Simulation summary

| Compound | Space group | Case | Theory | Remark | Result | lab value |
|---|---|---|---|---|---|---|
| Pb2SbI | P3m1 | - | RPBE | - | volume 44.9 Å3/atom | - |
| rutile SnO2 | P42/mnm, No. 136 | - | RPBE | - | average electron effective mass 0.16 m0 | electron mass 0.3 m_e (density-of-states) |
| ordered Hf0.5Zr0.5N | P-6m2, No. 187 | - | PBE | - | enthalpy of formation -1.80 eV atom⁻¹ | - |
| In2AuP3 | P3m1, No. 156 | - | PBEsol | - | C33 100.9 GPa; C44 5.15 GPa | - |
| ordered Sn0.2Ge0.8Se | Cm, No. 8 | -2% biaxial strain parallel to (001) | LDA | - | calculated E_gap 0.00 eV | - |
| PtNi3Si4 | R3, No. 146 | under an applied pressure of 6 GPa | LDA | - | relative change in volume ΔV/V0 -2.686 % | - |
| HfTiCr4 | P-3m1 | - | PBE | - | calculated Eg sampled on the k-grid (possibly larger than the full-zone gap, set to 0 when less than 0.1 eV) 0.00 eV | - |
| AgLiTa2O6 | Cmmm | - | PBEsol | - | reciprocal of the direction-averaged inverse hole effective mass 0.834 m0 | - |
| RhSi | P21/c, No. 14 | ε_biax = -2.25% in the (001) plane, all other strains zero | PET-OMAD-S (machine-learned potential) | - | strain energy 24.07 meV/atom; average in-plane stress (σxx + σyy)/2 (tensile > 0) -14.01 GPa | - |
| Li4VO4 | Cmcm, No. 63 | - | PBE+U | - | enthalpy of formation -2.37 eV atom⁻¹ | - |
| TiS2 | P-3m1, No. 164 | +3% biaxial strain parallel to (0001) | PBE+D3(BJ) | - | strain energy 15.49 meV/atom; average in-plane stress (σxx + σyy)/2 (tensile > 0) 4.687 GPa | - |
| AlN | P63/mmc, No. 194 | - | GW (G₀W₀@PBE) | - | calculated minimum vertical band gap 3.860 eV | AlN (F-43m): smallest direct gap 5.93 eV (film, spectroscopic ellipsometry) |
| AuTlSe2 | I-4m2, No. 119 | +0.5% biaxial strain parallel to (001) | optB88-vdW | - | D(E) averaged from about 0.2 eV below to about 0.2 eV above EF 0.825 states/eV per atom; mean Fermi velocity ⟨vF⟩ 3.638 10⁵ m/s; strain energy 0.059 meV/atom; average in-plane stress (σxx + σyy)/2 (tensile > 0) 0.096 GPa | - |
| BaMg2 | P63/mmc | - | r2SCAN | - | calculated E_gap 0.00 eV | - |
| BaPb2As2O8 | P1, No. 1 | - | PBE | - | volume 16.5 Å3/atom | - |
| Ti4AlSiC2 | Pm, No. 6 | under an applied pressure of 20 GPa | PBEsol | - | volume 11.8 Å3/atom | - |
| GaAlSe3 | Cm, No. 8 | - | PBEsol | - | volume 22.1 Å3/atom | - |
| Ti3AlC2 | P63/mmc, No. 194 | [0001] axis strained uniaxially by -1.5% | WC | - | volume 12.4 Å3/atom | - |
| GeSi5C5Sn | P3m1 | - | PBEsol | - | unit-cell parameter a 3.241 Å; unit-cell edge length c 16.63 Å; theoretical density 4.301 g cm⁻³; average distance from each atom to its closest neighbor 1.945 Å | - |
| HfTi3O8 | C2/m | -0.8% uniaxial strain along [001] | GFN1-xTB (tight binding) | doubtful | average electron effective mass 1.30 m0 | - |
| Pb2TiMoO6 | P4/mmm, No. 123 | - | r2SCAN | doubtful: it includes the strain energy of another functional's geometry | enthalpy of formation -2.18 eV atom⁻¹ | - |
| MgCdZnO3 | P3m1, No. 156 | +0.5% biaxial strain parallel to (0001) | PBEsol | without LO-TO splitting | highest-frequency Γ mode without LO–TO splitting 603 cm-1 | - |
| ordered Cd0.5Zn0.5Se | P3m1, No. 156 | +0.5% biaxial strain parallel to (0001) | WC | without LO-TO splitting | highest-frequency Γ mode without LO–TO splitting 212 cm-1 | - |
| NiPdSi2 | P21 | at 12 GPa | PBEsol | - | unit-cell parameter a 4.409 Å; lattice parameter b 4.776 Å; unit-cell edge length c 4.528 Å; theoretical density 7.715 g cm⁻³; average distance from each atom to its closest neighbor 2.364 Å | - |
| AgC12 | P6/mmm | - | r2SCAN | - | D(E) averaged from about 0.4 eV below to about 0.4 eV above EF 0.077 states/eV per atom | - |
| MnFe2Co9 | P4/mmm, No. 123 | - | PBEsol | - | D(E) averaged from about 0.4 eV below to about 0.4 eV above EF 1.341 states/eV per atom; degree of spin polarisation around EF -30.01 %; highest spin magnetic moment among all atomic sites 2.602 μB | - |
| CuPt-ordered GaAlAs2 | R3m | -1.5% uniaxial strain along [0001] | CHGNet 0.3.0 (machine-learned potential) | without LO-TO splitting | highest-frequency Γ mode without LO–TO splitting 187 cm-1 | - |
| MgLa4V3O12 | P-1, No. 2 | - | PBE+U | - | total magnetic moment per atom 0.15 μ_B/atom | - |
| VMo3Te2S6 | Pm, No. 6 | [100] axis strained uniaxially by +1.6% | LDA | - | D(E) averaged from about 0.4 eV below to about 0.4 eV above EF 0.396 states/eV per atom; strain energy 2.790 meV/atom; σ_uniaxial (tensile > 0) 2.593 GPa | - |
| ordered MgGe0.5Si0.5O3 | R3, No. 146 | - | PBE | - | average electron effective mass 0.41 m0 | - |
| Li2F | P-3m1, No. 164 | [11-20] axis strained uniaxially by -1.6% | PET-OMAD-S (machine-learned potential) | - | strain energy 0.763 meV/atom; σ_uniaxial (tensile > 0) -1.349 GPa | - |
| Zn3InGaO6 | R3m, No. 160 | - | r2SCAN | - | enthalpy of formation -1.64 eV atom⁻¹ | - |